Formula & Symmetry & Case & Functional & Remark & Result & measured \\
\hline
PtPdSi & Pnma, orthorhombic & neutral Si-site vacancy, supercell of 24 atoms & rMS-RPBEl & - & density of states N(E) averaged over approximately E$_F$ ± 0.4 eV 0.343 states/eV per atom & - \\
Sc$_2$VRh$_5$B$_2$ & P4/mbm, tetragonal & - & HSE06 & - & density of states N(E) averaged over approximately E$_F$ ± 0.4 eV 0.175 states/eV per atom; spin polarization ratio near the Fermi energy 16.25 %; maximum local spin moment 1.676 Bohr magnetons & - \\
L21 ScCu$_2$Al & - & - & N12 & - & density of states N(E) averaged over approximately E$_F$ ± 0.4 eV 0.399 states/eV per atom & - \\
TiRhCuAl & F$\bar{4}$3m, cubic & neutral Al on the Ti site, supercell of 32 atoms & HSE06 & - & density of states N(E) averaged over approximately E$_F$ ± 0.4 eV 0.478 states/eV per atom & - \\
Nb$_2$TiVO$_8$ & Cmmm, orthorhombic & - & HSE06 & - & density of states N(E) averaged over approximately E$_F$ ± 0.4 eV 0.184 states/eV per atom; spin polarization ratio near the Fermi energy 63.87 %; maximum local spin moment 1.726 Bohr magnetons & - \\
ScMn6Ge6 & P6/mmm & - & PBEsol & - & density of states N(E) averaged over approximately E$_F$ ± 0.4 eV 0.589 states/eV per atom; spin polarization ratio near the Fermi energy 12.99 %; maximum local spin moment 1.960 Bohr magnetons & ordered moment = 2.12 μB (for Mn, at 1.5 K, by neutron diffraction, on a powder) \\
NiAl3 & Pnma & Sn substituting for Ni, 1 in 8 & PBEsol & - & density of states N(E) averaged over approximately E$_F$ ± 0.4 eV 0.275 states/eV per atom & - \\
NaCl-type neptunium nitride & - & - & PBEsol+D4 & - & density of states N(E) averaged over approximately E$_F$ ± 0.4 eV 1.938 states/eV per atom; spin polarization ratio near the Fermi energy 67.80 %; maximum local spin moment 2.269 Bohr magnetons & ordered moment = 1.4 μB (for Np) \\
AlB2-type scandium diboride & - & substitutional Ga impurity at the B site, 1/16 substitution & PBEsol & - & density of states N(E) averaged over approximately E$_F$ ± 0.4 eV 0.313 states/eV per atom & - \\
Ta5Pd2 & I4/mmm & - & r2SCAN+SOC & - & density of states N(E) averaged over approximately E$_F$ ± 0.4 eV 0.832 states/eV per atom & - \\
Pt$_7$Cu$_5$ & P4mm, tetragonal & substitutional Ni impurity at the Pt site (site 4 of 7), 7.14% Ni doping & AM05 & - & density of states N(E) averaged over approximately E$_F$ ± 0.4 eV 1.036 states/eV per atom; spin polarization ratio near the Fermi energy -5.33 %; total spin moment per cell 1.028 Bohr magnetons; maximum local spin moment 0.495 Bohr magnetons & - \\
Sr$_4$Fe$_3$IrSi$_4$ & P$\bar{4}$m2, tetragonal & - & LDA & - & density of states N(E) averaged over approximately E$_F$ ± 0.4 eV 0.797 states/eV per atom & - \\
Ag2Cu3NiSn2 & Pmm2 & neutral Cu-on-Sn antisite (site 1 of 2), 32-atom cell & PBEsol & - & density of states N(E) averaged over approximately E$_F$ ± 0.4 eV 0.389 states/eV per atom & - \\
SrMgAl$_4$ & P$\bar{3}$m1, trigonal & - & r2SCAN & doubtful & density of states N(E) averaged over approximately E$_F$ ± 0.4 eV 0.467 states/eV per atom & - \\
URuSb & P-62m & - & PBEsol & - & density of states N(E) averaged over approximately E$_F$ ± 0.4 eV 1.917 states/eV per atom; spin polarization ratio near the Fermi energy 71.37 %; maximum local spin moment 1.861 Bohr magnetons & - \\
Rh$_2$PtIn & I4/mmm, tetragonal & - & WC & - & density of states N(E) averaged over approximately E$_F$ ± 0.4 eV 1.104 states/eV per atom & - \\
B2 YZn & Pm-3m & - & LDA & - & density of states N(E) averaged over approximately E$_F$ ± 0.4 eV 0.936 states/eV per atom & - \\
Ca2Pd4PAs3 & P-4m2 & neutral B interstitial, 40-atom cell & r2SCAN+SOC & - & density of states N(E) averaged over approximately E$_F$ ± 0.4 eV 0.361 states/eV per atom & - \\
Sc$_2$Se & I4/mmm, tetragonal & - & r2SCAN+SOC & - & density of states N(E) averaged over approximately E$_F$ ± 0.4 eV 0.738 states/eV per atom & - \\
cubic BaFeO$_3$ & - & substitutional Ta impurity at the Ba site, 1/8 substitution & r2SCAN & - & density of states N(E) averaged over approximately E$_F$ ± 0.4 eV 0.225 states/eV per atom; spin polarization ratio near the Fermi energy -5.81 %; maximum local spin moment 3.660 Bohr magnetons & - \\
InBi$_3$Te$_4$ & I4/mmm, tetragonal & neutral In-site vacancy, supercell of 40 atoms & LDA & doubtful & density of states N(E) averaged over approximately E$_F$ ± 0.4 eV 0.502 states/eV per atom & - \\
Hf$_4$Zr$_3$Ti & Pmn2$_1$, orthorhombic & substitutional Sc impurity at the Zr site (site 1 of 2), 1/12 substitution & PBEsol & - & density of states N(E) averaged over approximately E$_F$ ± 0.4 eV 1.057 states/eV per atom & - \\
Mg$_2$RhNiSb$_2$ & C2/c, monoclinic & - & r2SCAN+SOC & - & density of states N(E) averaged over approximately E$_F$ ± 0.4 eV 0.547 states/eV per atom & - \\
Hf$_6$RuGa$_2$ & P$\bar{6}$2m, hexagonal & - & BLYP & - & density of states N(E) averaged over approximately E$_F$ ± 0.4 eV 0.979 states/eV per atom & - \\
Lu$_2$PdCu & Pmc2$_1$, orthorhombic & - & HSE06 & - & density of states N(E) averaged over approximately E$_F$ ± 0.4 eV 0.512 states/eV per atom & - \\
SrZnGa & Imm2, orthorhombic & - & r2SCAN & - & density of states N(E) averaged over approximately E$_F$ ± 0.4 eV 0.401 states/eV per atom & - \\
Ti$_3$Mn$_4$Cr & Im$\bar{3}$m, cubic & - & LDA & - & density of states N(E) averaged over approximately E$_F$ ± 0.4 eV 0.793 states/eV per atom & - \\
Mo3Ir & Pm-3n & Sn substituting for Ir, 1 in 8 & LDA & - & density of states N(E) averaged over approximately E$_F$ ± 0.4 eV 1.022 states/eV per atom & - \\
Ni$_3$Co$_2$Pt & Pm, monoclinic & - & PBEsol & - & density of states N(E) averaged over approximately E$_F$ ± 0.4 eV 1.222 states/eV per atom; spin polarization ratio near the Fermi energy -60.90 %; maximum local spin moment 1.802 Bohr magnetons; mixing energy relative to NiPt and NiCo in the P2/m structure 8.810 meV/atom & - \\
LaCu$_7$O$_{12}$ & Im$\bar{3}$, cubic & neutral La on the Cu site (4-fold site), supercell of 40 atoms & HSE06 & - & density of states N(E) averaged over approximately E$_F$ ± 0.4 eV 0.220 states/eV per atom & - \\
Fe$_7$GaAl$_4$ & P$\bar{3}$m1, trigonal & - & HSE06 & doubtful: the run may have ended in a false, metastable or unconverged electronic or spin state & density of states N(E) averaged over approximately E$_F$ ± 0.4 eV 0.310 states/eV per atom; spin polarization ratio near the Fermi energy -41.66 %; maximum local spin moment 2.876 Bohr magnetons & - \\
Ta2WMoSe8 & P1 & - & HSE06 & doubtful: the cells may differ in a second way, such as a distortion that only some of them made, so their differences needn't come from the stated change & density of states N(E) averaged over approximately E$_F$ ± 0.4 eV 0.338 states/eV per atom & - \\